DFT results

1. monoclinic Sb2O5 (diantimony pentoxide) (C2/c): DFT (r2SCAN) lattice constant a 12.708 Å, lattice constant b 4.812 Å, lattice constant c 5.453 Å, cell angle β 103.72 degrees [experimental value: a = 12.65, b = 4.78, c = 5.42 Å (powder, X-ray diffraction, on the paper's own axes)]
2. cubic Bi12SiO20 (bismuth silicon oxide) (I23), geometry: r2SCAN: DD-RSH-CAM with spin-orbit coupling calculated least direct gap 4.18 eV
3. hexagonal close-packed terbium metal: revPBE+D3 elastic constant C33 86.5 GPa, elastic constant C44 22.8 GPa, elastic constant C66 25.9 GPa [experimental value: C33 = 74.4 GPa (single crystal), C44 = 21.4 GPa (single crystal, 295 K, ultrasonic pulse superposition)]
4. B20 cobalt monosilicide (P2_13): revPBE+D3 formation energy -0.83 eV/atom [experimental value: formation enthalpy = -24 kcal/mol (FeSi type)]
5. hexagonal chromium monohydride: OFR2 bulk modulus 270 GPa [experimental value: bulk modulus = 248 GPa (298 K, DAC XRD compression)]
6. demicheleite-(I) (bismuth sulfide iodide), using the r2SCAN-rVV10 relaxed structure: G0W0@r2SCAN calculated band gap 2.69 eV [experimental value: optical gap = 1.58 eV (light polarised E perpendicular to c)]
7. bertrandite Be4Si2O7(OH)2: r2SCAN+rVV10 volume 8.8 Å³/atom [experimental value: volume = 8.94 Å³/atom (diffraction)]
8. orthorhombic BaNiF4 (barium nickel fluoride) (Cmc2_1): revPBE calculated band gap 1.71 eV
9. hexagonal Cs2W3O9(TeO3) (P6_3): B3LYP bulk modulus 47 GPa
10. zinc-blende beryllium sulphide (F-43m): DFT (PBEsol) volume 14.2 Å³/atom
11. rock-salt RbH (Fm-3m): DFT (PBE) formation energy -0.16 eV/atom [experimental value: formation enthalpy = -12 kcal/mol (rock-salt, 298 K)]
12. B2 TiOs: HSE06+D3 volume 13.9 Å³/atom [experimental value: volume = 14.47 Å³/atom (diffraction)]
13. omeiite (OsAs2) (Pnnm): r2SCAN+D4 lattice constant a 5.408 Å, lattice constant b 6.193 Å, lattice constant c 3.028 Å [experimental value: a = 5.406, b = 6.175, c = 2.994 Å (298 K, diffraction, on the paper's own axes)]
14. stibnite Sb2S3 (Pnma): r2SCAN+rVV10, Reuss's bound, as under hydrostatic pressure bulk modulus 25 GPa [experimental value: bulk modulus = 26.9 GPa]
15. rock-salt ZrN (Fm-3m): r2SCANh isotropic shear modulus 162 GPa, isotropic Young's modulus 406 GPa, isotropic Poisson's ratio 0.251, elastic constant C11 571 GPa, elastic constant C12 122 GPa, elastic constant C13 122 GPa [experimental value: shear modulus = 157 GPa (cubic rocksalt), Young's modulus = 392 GPa (polycrystal, sound velocity), Poisson's ratio = 0.25, C11 = 471 GPa (295 K, neutron scattering), C12 = 88 GPa (295 K, neutron scattering)]
16. α-molybdenum disilicide (I4/mmm): RPBE lattice constant a 3.231 Å, lattice constant c 7.904 Å [experimental value: a = 3.203, c = 7.855 Å (MoSi2 type)]
17. zircon-type cerium orthovanadate: r2SCAN+U bulk modulus 114 GPa [experimental value: bulk modulus = 125 GPa (zircon, powder, 300 K, high-pressure synchrotron XRD)]
18. beta-gallium(III) nitride: r2SCAN+D3 lattice constant a 4.485 Å [experimental value: a = 4.51 Å (cubic)]
19. tetragonal triuranium silicide: r2SCAN+rVV10, corrected for spin-orbit coupling formation energy -0.26 eV/atom [experimental value: formation enthalpy = -22 kcal/mol (298 K)]
20. rock-salt EuTe (Fm-3m): vdW-DF3-opt2 elastic constant C33 107 GPa, elastic constant C44 15.7 GPa, elastic constant C66 15.7 GPa [experimental value: C44 = 16.3 GPa (77.6 K)]
21. orthorhombic Na2W2O7 (sodium ditungstate) (Cmce): PBE0 calculated band gap 6.33 eV
22. γ-CuBr (F-43m): hybrid DFT (HSE06) calculated band gap 2.16 eV [experimental value: band gap = 3.08 eV (cubic (Td), single crystal, direct)]
23. YAG (yttrium aluminum garnet): DFT (r2SCAN) elastic constant C44 115 GPa, elastic constant C66 115 GPa [experimental value: C44 = 115 GPa (garnet, single crystal, 298 K)]
24. M-type hexaferrite PbFe12O19: PBE0 calculated band gap 3.58 eV [experimental value: band gap = 2.3 eV]
25. rock-salt CaO (Fm-3m), on the r2SCAN structure: G0W0@PBE calculated band gap 6.21 eV [experimental value: band gap = 7.0 eV]
26. NaYbS2 (R-3m): DFT-LDA lattice constant a 3.833 Å, lattice constant c 19.345 Å [experimental value: a = 3.901, c = 19.736 Å (diffraction)]
27. 1T-titanium diselenide: LAK volume 24.1 Å³/atom [experimental value: volume = 21.60 Å³/atom (diffraction)]
28. Sc5Sn3 (P63/mcm): revPBE+D3 lattice constant a 8.324 Å, lattice constant c 5.952 Å [experimental value: a = 8.35, c = 6.055 Å (diffraction)]
29. B1 potassium bromide, using the r2SCAN-rVV10 relaxed structure: G0W0@PBE calculated band gap 7.26 eV [experimental value: band gap = 7.4 eV (rock salt, mostly low-temperature values)]
30. skutterudite LaRu4P12: vdW-DF3-opt2 magnetic moment 0.00 μB/atom
31. brucite magnesium dihydroxide: PET-MAD (a learned potential that was trained on r2SCAN), at its own relaxed structure and not DFT's volume 8.0 Å³/atom [experimental value: volume = 8.20 Å³/atom (diffraction)]
32. InAs (indium(III) arsenide): PBE0 calculated band gap 0.90 eV [experimental value: band gap = 0.36 eV]